First-principles data

formula  symmetry  system  functional  result  observed
Rb2PbF6  P-3m1  -  PBEsol, harmonic  lowest optical phonon at Γ (negative if imaginary) by PBEsol -13 cm⁻¹; highest phonon at Γ without the LO shift by PBEsol 491 cm⁻¹; lowest phonon among the waves that double the cell (negative if imaginary) by PBEsol 34 cm⁻¹; top of the phonon spectrum by PBEsol 499 cm⁻¹  -
LuAcWO₆  P6₃22  -  PBEsol, harmonic  lowest optical phonon at Γ (negative if imaginary) by PBEsol 57 cm⁻¹; highest phonon at Γ without the LO shift by PBEsol 775 cm⁻¹; lowest phonon among the waves that double the cell (negative if imaginary) by PBEsol 13 cm⁻¹; most imaginary phonon (negative, or 0 if there is none) by PBEsol 0 cm⁻¹; top of the phonon spectrum by PBEsol 775 cm⁻¹; mean phonon frequency by PBEsol 328 cm⁻¹  -
Be₂BPN₄  I4̄  -  PBEsol, harmonic  lowest optical phonon at Γ (negative if imaginary) by PBEsol 517 cm⁻¹; highest phonon at Γ without the LO shift by PBEsol 948 cm⁻¹; lowest phonon among the waves that double the cell (negative if imaginary) by PBEsol 297 cm⁻¹; most imaginary phonon (negative, or 0 if there is none) by PBEsol 0 cm⁻¹; top of the phonon spectrum by PBEsol 1138 cm⁻¹; mean phonon frequency by PBEsol 694 cm⁻¹  -
Sr2InTaO6  Fm-3m  -  PBEsol, harmonic  lowest optical phonon at Γ (negative if imaginary) by PBEsol -176 cm⁻¹; highest phonon at Γ without the LO shift by PBEsol 865 cm⁻¹; lowest phonon among the waves that double the cell (negative if imaginary) by PBEsol -164 cm⁻¹; most imaginary phonon (negative, or 0 if there is none) by PBEsol -176 cm⁻¹; top of the phonon spectrum by PBEsol 865 cm⁻¹  -
TiSiAs  P4/nmm  -  PBEsol, harmonic  lowest optical phonon at Γ (negative if imaginary) by PBEsol 121 cm⁻¹; highest phonon at Γ without the LO shift by PBEsol 411 cm⁻¹; lowest phonon among the waves that double the cell (negative if imaginary) by PBEsol 77 cm⁻¹; most imaginary phonon (negative, or 0 if there is none) by PBEsol 0 cm⁻¹; top of the phonon spectrum by PBEsol 452 cm⁻¹; mean phonon frequency by PBEsol 242 cm⁻¹  -
U₂V  P6/mmm  -  PBEsol, harmonic  lowest optical phonon at Γ (negative if imaginary) by PBEsol 127 cm⁻¹; highest phonon at Γ without the LO shift by PBEsol 230 cm⁻¹; lowest phonon among the waves that double the cell (negative if imaginary) by PBEsol 76 cm⁻¹; most imaginary phonon (negative, or 0 if there is none) by PBEsol 0 cm⁻¹; top of the phonon spectrum by PBEsol 285 cm⁻¹; mean phonon frequency by PBEsol 150 cm⁻¹  -
V₂Be₃Si  Cmcm  -  PBEsol, harmonic  lowest optical phonon at Γ (negative if imaginary) by PBEsol 218 cm⁻¹; highest phonon at Γ without the LO shift by PBEsol 770 cm⁻¹; lowest phonon among the waves that double the cell (negative if imaginary) by PBEsol 140 cm⁻¹; most imaginary phonon (negative, or 0 if there is none) by PBEsol 0 cm⁻¹; top of the phonon spectrum by PBEsol 770 cm⁻¹; mean phonon frequency by PBEsol 414 cm⁻¹  -
CaBiO2Br  I4mm  -  PBEsol, harmonic  lowest optical phonon at Γ (negative if imaginary) by PBEsol 56 cm⁻¹; highest phonon at Γ without the LO shift by PBEsol 460 cm⁻¹; lowest phonon among the waves that double the cell (negative if imaginary) by PBEsol 25 cm⁻¹; most imaginary phonon (negative, or 0 if there is none) by PBEsol 0 cm⁻¹; top of the phonon spectrum by PBEsol 567 cm⁻¹; mean phonon frequency by PBEsol 235 cm⁻¹  -
Li2SrS2  P-3m1  -  PBEsol, harmonic  lowest optical phonon at Γ (negative if imaginary) by PBEsol 157 cm⁻¹; highest phonon at Γ without the LO shift by PBEsol 390 cm⁻¹; lowest phonon among the waves that double the cell (negative if imaginary) by PBEsol 64 cm⁻¹; most imaginary phonon (negative, or 0 if there is none) by PBEsol 0 cm⁻¹; top of the phonon spectrum by PBEsol 459 cm⁻¹; mean phonon frequency by PBEsol 235 cm⁻¹  -
LiNbN2  R-3m  -  PBEsol, harmonic  lowest optical phonon at Γ (negative if imaginary) by PBEsol 73 cm⁻¹; highest phonon at Γ without the LO shift by PBEsol 658 cm⁻¹; lowest phonon among the waves that double the cell (negative if imaginary) by PBEsol -76 cm⁻¹; most imaginary phonon (negative, or 0 if there is none) by PBEsol -76 cm⁻¹; top of the phonon spectrum by PBEsol 692 cm⁻¹  -
RbAuBr3  I4/mmm  -  PBEsol, harmonic  lowest optical phonon at Γ (negative if imaginary) by PBEsol 12 cm⁻¹; highest phonon at Γ without the LO shift by PBEsol 235 cm⁻¹; lowest phonon among the waves that double the cell (negative if imaginary) by PBEsol 14 cm⁻¹; most imaginary phonon (negative, or 0 if there is none) by PBEsol 0 cm⁻¹; top of the phonon spectrum by PBEsol 236 cm⁻¹; mean phonon frequency by PBEsol 79 cm⁻¹  -
V₃Os  Fm3̄m  -  PBEsol, harmonic  lowest optical phonon at Γ (negative if imaginary) by PBEsol 223 cm⁻¹; highest phonon at Γ without the LO shift by PBEsol 311 cm⁻¹; lowest phonon among the waves that double the cell (negative if imaginary) by PBEsol 133 cm⁻¹; most imaginary phonon (negative, or 0 if there is none) by PBEsol 0 cm⁻¹; top of the phonon spectrum by PBEsol 347 cm⁻¹; mean phonon frequency by PBEsol 238 cm⁻¹  -
Li₂PdH₆  Fm3̄m  -  PBEsol, harmonic  lowest optical phonon at Γ (negative if imaginary) by PBEsol 203 cm⁻¹; highest phonon at Γ without the LO shift by PBEsol 1979 cm⁻¹; lowest phonon among the waves that double the cell (negative if imaginary) by PBEsol 74 cm⁻¹; most imaginary phonon (negative, or 0 if there is none) by PBEsol 0 cm⁻¹; top of the phonon spectrum by PBEsol 1983 cm⁻¹; mean phonon frequency by PBEsol 756 cm⁻¹  -
NaLaS₂  P6₃mc  -  PBEsol, harmonic  lowest optical phonon at Γ (negative if imaginary) by PBEsol 23 cm⁻¹; highest phonon at Γ without the LO shift by PBEsol 276 cm⁻¹; lowest phonon among the waves that double the cell (negative if imaginary) by PBEsol 16 cm⁻¹; most imaginary phonon (negative, or 0 if there is none) by PBEsol 0 cm⁻¹; top of the phonon spectrum by PBEsol 292 cm⁻¹; mean phonon frequency by PBEsol 157 cm⁻¹  -
Y2O3  R-3c  -  PBEsol, harmonic  lowest optical phonon at Γ (negative if imaginary) by PBEsol 151 cm⁻¹; highest phonon at Γ without the LO shift by PBEsol 578 cm⁻¹; lowest phonon among the waves that double the cell (negative if imaginary) by PBEsol 91 cm⁻¹; most imaginary phonon (negative, or 0 if there is none) by PBEsol 0 cm⁻¹; top of the phonon spectrum by PBEsol 613 cm⁻¹; mean phonon frequency by PBEsol 307 cm⁻¹  Y2O3 (Ia-3): highest zone-centre phonon = 592 cm⁻¹ (powder, Raman)
NaZnP  P63/mmc  element: Na  PBEsol, harmonic  lowest optical phonon at Γ (negative if imaginary) by PBEsol 63 cm⁻¹; highest phonon at Γ without the LO shift by PBEsol 346 cm⁻¹; lowest phonon among the waves that double the cell (negative if imaginary) by PBEsol 42 cm⁻¹; most imaginary phonon (negative, or 0 if there is none) by PBEsol 0 cm⁻¹; top of the phonon spectrum by PBEsol 388 cm⁻¹; mean phonon frequency by PBEsol 180 cm⁻¹  -
RaTiS₃  Cmc2₁  -  PBEsol, harmonic  lowest optical phonon at Γ (negative if imaginary) by PBEsol 2 cm⁻¹; highest phonon at Γ without the LO shift by PBEsol 437 cm⁻¹; lowest phonon among the waves that double the cell (negative if imaginary) by PBEsol 24 cm⁻¹; most imaginary phonon (negative, or 0 if there is none) by PBEsol 0 cm⁻¹; top of the phonon spectrum by PBEsol 437 cm⁻¹; mean phonon frequency by PBEsol 185 cm⁻¹  -
GdAg₄In  F4̄3m  -  PBEsol, harmonic  lowest optical phonon at Γ (negative if imaginary) by PBEsol 36 cm⁻¹; highest phonon at Γ without the LO shift by PBEsol 249 cm⁻¹; lowest phonon among the waves that double the cell (negative if imaginary) by PBEsol 35 cm⁻¹; most imaginary phonon (negative, or 0 if there is none) by PBEsol 0 cm⁻¹; top of the phonon spectrum by PBEsol 249 cm⁻¹; mean phonon frequency by PBEsol 105 cm⁻¹  -
KInTe₂  I4/mcm  element: K  PBEsol, harmonic  lowest optical phonon at Γ (negative if imaginary) by PBEsol 46 cm⁻¹; highest phonon at Γ without the LO shift by PBEsol 184 cm⁻¹; lowest phonon among the waves that double the cell (negative if imaginary) by PBEsol 26 cm⁻¹; most imaginary phonon (negative, or 0 if there is none) by PBEsol 0 cm⁻¹; top of the phonon spectrum by PBEsol 187 cm⁻¹; mean phonon frequency by PBEsol 96 cm⁻¹  -
SrAgAs  P6₃/mmc  element: Sr  PBEsol, harmonic  lowest optical phonon at Γ (negative if imaginary) by PBEsol 51 cm⁻¹; highest phonon at Γ without the LO shift by PBEsol 184 cm⁻¹; lowest phonon among the waves that double the cell (negative if imaginary) by PBEsol 42 cm⁻¹; most imaginary phonon (negative, or 0 if there is none) by PBEsol 0 cm⁻¹; top of the phonon spectrum by PBEsol 211 cm⁻¹; mean phonon frequency by PBEsol 113 cm⁻¹  -
kyawthuite (BiSbO₄)  C2/c  -  PBEsol, harmonic  lowest optical phonon at Γ (negative if imaginary) by PBEsol 56 cm⁻¹; highest phonon at Γ without the LO shift by PBEsol 734 cm⁻¹; lowest phonon among the waves that double the cell (negative if imaginary) by PBEsol 32 cm⁻¹; most imaginary phonon (negative, or 0 if there is none) by PBEsol 0 cm⁻¹; top of the phonon spectrum by PBEsol 746 cm⁻¹; mean phonon frequency by PBEsol 337 cm⁻¹  highest zone-centre phonon = 783 cm⁻¹ (powder, Raman)
HfFe4P2  P42/mnm  -  PBEsol, harmonic  lowest optical phonon at Γ (negative if imaginary) by PBEsol 93 cm⁻¹; highest phonon at Γ without the LO shift by PBEsol 459 cm⁻¹; lowest phonon among the waves that double the cell (negative if imaginary) by PBEsol 78 cm⁻¹; most imaginary phonon (negative, or 0 if there is none) by PBEsol 0 cm⁻¹; top of the phonon spectrum by PBEsol 459 cm⁻¹; mean phonon frequency by PBEsol 264 cm⁻¹  -
NdAlH6  R-3m  -  PBEsol, harmonic  lowest optical phonon at Γ (negative if imaginary) by PBEsol -237 cm⁻¹; highest phonon at Γ without the LO shift by PBEsol 1653 cm⁻¹; lowest phonon among the waves that double the cell (negative if imaginary) by PBEsol 75 cm⁻¹; most imaginary phonon (negative, or 0 if there is none) by PBEsol -237 cm⁻¹; top of the phonon spectrum by PBEsol 1655 cm⁻¹  -
Cs2BaI4  Cc  -  PBEsol, harmonic  lowest optical phonon at Γ (negative if imaginary) by PBEsol 20 cm⁻¹; highest phonon at Γ without the LO shift by PBEsol 96 cm⁻¹; lowest phonon among the waves that double the cell (negative if imaginary) by PBEsol 12 cm⁻¹; most imaginary phonon (negative, or 0 if there is none) by PBEsol 0 cm⁻¹; top of the phonon spectrum by PBEsol 114 cm⁻¹; mean phonon frequency by PBEsol 58 cm⁻¹  -